Compound; Space group; Case; Functional; Remark; Result; observed
Ge1 S1 Sn1 Te1; P4/mmm, tetragonal; -; PBE; -; formation energy -0.09 eV per atom; -
RuCu2Al; F-43m; -; revPBE; -; formation energy -0.16 eV per atom; -
Br1 P1 Rb4; P-6m2, hexagonal; -; PBE+D3(BJ); -; average volume per atom 37.1 A^3/atom; -
NaMgAs; P4/nmm; -; PET-OMat-S (machine-learned potential); -; bulk elastic modulus 32 GPa; -
hcp Al; P63/mmc; -; PBE; -; bulk elastic modulus 78 GPa; Al (Fm-3m): bulk modulus 70 GPa (typical value)
Ca2 Hf1 O6 Zr1; P4/mmm, tetragonal; -; PBE; -; average electron effective mass 0.50 m_e; -
Ge1 Si3; Fmm2, orthorhombic; -1% strain applied along the [001] axis; SevenNet-l3i5 (machine-learned potential); without LO-TO splitting; highest phonon wavenumber at q = 0 (without LO–TO splitting) 431 cm⁻¹; Si0.75Ge0.25 (diamond-type random alloy, Fd-3m): highest zone-centre phonon 502 cm⁻¹ (film, 300 K, Raman scattering)
O4 Si1 Sn1; Cmmm, orthorhombic; -0.8% (100) biaxial strain; LDA; -; average volume per atom 9.6 A^3/atom; -